Computed values

- α-TeO2 in P41212, -1.2% uniaxial strain along [100]: DFT-r2SCAN average volume per atom 15.0 Å³/atom [expt.: unstrained TeO2 (P41212): volume = 14.66 Å³/atom (diffraction)]
- CdSrO2 in Pnma, #62, on the lattice of SrZnO2: DD-RSH-CAM calculated bandgap 3.28 eV
- YBaSb in P4/nmm, #129, on the lattice of BaCaSb: SOGGA calculated bandgap 0.00 eV
- stannite Cu2CdSiTe4 in I-42m, +0.5% biaxial strain in the (001) plane: evGW@r2SCAN calculated bandgap 1.16 eV
- Cu3Si in I4/mmm, #139: r2SCAN+rVV10 density of states within about 0.2 eV of the Fermi energy 0.222 states/eV per atom, average electron speed at the Fermi level 9.461 10⁵ m/s
- Cs3TeO4H in P-43m: MACE-MPA-0 (machine-learned potential) average volume per atom 27.0 Å³/atom
- Ga2FeSi in P63/mmc, #194, -3.6% biaxial strain in the (0001) plane: DFT-r2SCAN density of states within about 0.2 eV of the Fermi energy 0.399 states/eV per atom, total energy per atom referenced to zero strain 46.41 meV per atom, average in-plane normal stress (+ tensile, − compressive) -16.55 GPa
- BN in P-6m2, #187, -3% uniaxial strain along [1-100]: r2SCANh calculated bandgap 5.63 eV [expt.: unstrained BN (P-6m2): optical gap = 6.04 eV (deep-UV cryogenic micro-photoluminescence of the exciton)]
- W3Nb2Ta in Amm2, #38: DFT-PBEsol (remark: without LO-TO splitting) top zone-centre optical mode 243 cm^-1
- AgLiHgSiTe4 in I-4: DFT-PBEsol frequency of the lowest Γ-point optical mode (negative values denote imaginary frequencies) 25.98 cm^-1
- Sr2CuO4 in I4/mmm: DFT-PBEsol frequency of the lowest Γ-point optical mode (negative values denote imaginary frequencies) 121.8 cm^-1
- Pt3SnTiSe10 in P3m1, #156, at 1.5 GPa: rVV10 density of states within about 0.4 eV of the Fermi energy 0.309 states/eV per atom
- KI2 in R-3m: DFT-HSE06 calculated bandgap 2.08 eV
- AuAgIn in F-43m: DFT-HSE06 density of states within about 0.2 eV of the Fermi energy 0.341 states/eV per atom, average electron speed at the Fermi level 12.90 10⁵ m/s
- HgPdTl2F6 in C2/m, #12: SevenNet-l3i5 (machine-learned potential) enthalpy of formation -1.56 eV per atom
- HgCd2MgSeTe3 in Cm, #8: mBJ electron effective mass 0.15 m0
- W2SeSTe2 in Pm, #6: rVV10 direction-averaged hole mass m_h (harmonic mean) 0.802 m0, G_H 29.69 GPa, VRH Young's modulus 73.47 GPa, frequency of the highest optical mode at Γ in the computed cell 353.3 cm^-1, formation energy referenced to the R3m phases of WSTe and WSeTe -2.752 meV per atom, ν_H 0.237
- L12 Rh3Ti, -3% uniaxial strain along [001]: rSCAN density of states within about 0.2 eV of the Fermi energy 0.884 states/eV per atom, average electron speed at the Fermi level 4.196 10⁵ m/s, total energy per atom referenced to zero strain 10.32 meV per atom, axial stress under uniaxial loading (tensile positive) -7.860 GPa
- CuSrGe in I41md, #109: DFT-r2SCAN (remark: without LO-TO splitting) top zone-centre optical mode 197 cm^-1
- ZrSr6Se8 in Fm-3m, #225: DSH calculated bandgap 3.55 eV
- Sn6SiO8 in F-43m, #216: DD-r2SCANH strong optical absorption onset E_onset at 10 μm⁻¹ 4.123 eV, optical reflectivity at a wavelength of 589 nm 14.69 %, RI at 589 nm 2.243, k at 589 nm 0.000, RI at 193 nm 2.013, k at 193 nm 1.705
- Al2SeSCl2 in P-1: r2SCAN+D3(BJ)-ATM average volume per atom 25.2 Å³/atom
- CdAuAgMgCa in C2221, #20: DFT-r2SCAN crystallographic density D_x 7.020 g cm⁻³, mean nearest-neighbour distance 2.840 Å, lattice constant a 5.981 Å, lattice parameter b 12.78 Å, lattice parameter c 5.962 Å, average Cd-site bond length (8 nearest neighbors) 2.897 Å
- CdMg2Se2Te in Cmc21, #36, -1% uniaxial strain along [100]: DFT-PBEsol average volume per atom 28.7 Å³/atom
- HfMgAsP in P2/m, #10: DFT-r2SCAN density of states within about 0.4 eV of the Fermi energy 0.138 states/eV per atom, frequency of the highest optical mode at Γ in the computed cell 308.1 cm^-1, formation energy referenced to the R-3m phases of MgHfAs2 and MgHfP2 9.669 meV per atom
- CuPdV3 in I4mm, #107: MS-B86bl calculated bandgap 0.00 eV
- RuLiP2O6 in R3, #146: DFT-HSE06 (remark: doubtful: it relaxed to a cell whose proportions differ from the given one's by over 8%) enthalpy of formation -1.49 eV per atom
- AgCuIn2 in Amm2: r2SCAN+SOC density of states within about 0.2 eV of the Fermi energy 0.278 states/eV per atom
- rutile GeO2, -2.25% biaxial strain in the (110) plane: DFT (LDA) calculated bandgap 2.48 eV [expt.: unstrained GeO2 (rutile, P42/mnm): band gap = 4.68 eV (10 K, optical absorption)]
- CuZn2Au3Ni6 in C2/m, #12: DFT-PBEsol enthalpy of formation -0.05 eV per atom
- ordered AlP0.2Sb0.8 in Imm2, #44: MS-PBEl calculated minimum direct band gap 1.075 eV
- LuInB2O6 in R-3, on the lattice of LuGaB2O6: HSEsol calculated bandgap 6.41 eV